Calculations on SnPt<sub>4</sub>S<sub>3</sub>Se<sub>7</sub> (P3m1) with HSE yield a theoretical E<sub>g</sub>^dir of 1.136 eV. With TASK, we obtain for Mg<sub>3</sub>NCl<sub>2</sub>I (Pm) a theoretical E<sub>g</sub>^dir of 4.270 eV. With sX-LDA, we obtain for ordered Zn0.5Hg0.5S0.25Se0.25Te0.5 (Cmm2) a theoretical E<sub>g</sub>^dir of 0.448 eV. Calculations on RbScTe<sub>2</sub> (P6<sub>3</sub>/mmc) with HSEsol yield a theoretical E<sub>g</sub>^dir of 2.203 eV. Calculations on BaSr<sub>5</sub>SSe<sub>3</sub>Te<sub>2</sub> (Cm) (-2.4% uniaxial strain along [100], other dimensions held) with r2SCAN+D4 yield a theoretical E<sub>g</sub>^dir of 2.292 eV. With evGW@r2SCAN, we obtain for Ca3N2 (P-3m1) (+2.4% biaxial strain in the (10-10) plane, other dimensions held) a theoretical E<sub>g</sub>^dir of 2.945 eV. In experiments on unstrained Ca3N2 (α, anti-bixbyite, Ia-3), the band gap is 1.55 eV. Calculations on zincblende BeSe (-1.5% biaxial strain in the (001) plane) with DD-r2SCANH yield a theoretical E<sub>g</sub>^dir of 6.042 eV. In experiments on unstrained BeSe (zincblende, F-43m), the smallest direct gap is 5.5 eV (direct gap at zone centre). With r²SCAN, we obtain for Sc<sub>4</sub>La<sub>3</sub>BiO<sub>12</sub> (P1) (+1% biaxial strain in the (001) plane) a theoretical E<sub>g</sub>^dir of 3.911 eV. With HSE, we obtain for AgRb2GaF6 (P-3m1) a theoretical E<sub>g</sub>^dir of 5.040 eV. Calculations on MgZn<sub>5</sub>Se<sub>6</sub> (P3m1) with r²SCAN yield a theoretical E<sub>g</sub>^dir of 2.012 eV. Calculations on CdSe (P2<sub>1</sub>/m) (at 1.5 GPa) with HSE yield a theoretical E<sub>g</sub>^dir of 1.114 eV. When CdSe (α, P63mc) at ambient pressure is measured, the band gap is 1.74 eV (298 K). Calculations on 4H-SnS2 (P63mc) (+1.8% shear strain between [0001] and [1-100]) with SCAN yield a theoretical E<sub>g</sub>^dir of 1.953 eV. Experiment gives unstrained SnS2 (P-3m1) a smallest direct gap of 2.88 eV (optical measurement). Calculations on RbHS (I4mm) with PBE0 yield a theoretical E<sub>g</sub>^dir of 4.616 eV. Calculations on ordered AlP<sub>0.25</sub>Sb<sub>0.75</sub> (P-4m2) (on the lattice of Ga4PSb3) with HSE yield a theoretical E<sub>g</sub>^dir of 1.457 eV. With TM, we obtain for Bi<sub>2</sub>O<sub>2</sub>Se (I4/mmm) (+1.5% uniaxial strain along [001], other dimensions held) a theoretical E<sub>g</sub>^dir of 1.516 eV. Calculations on ZrSi<sub>3</sub>C<sub>4</sub> (R3m) with rev-vdW-DF2 yield a theoretical E<sub>g</sub>^dir of 1.059 eV.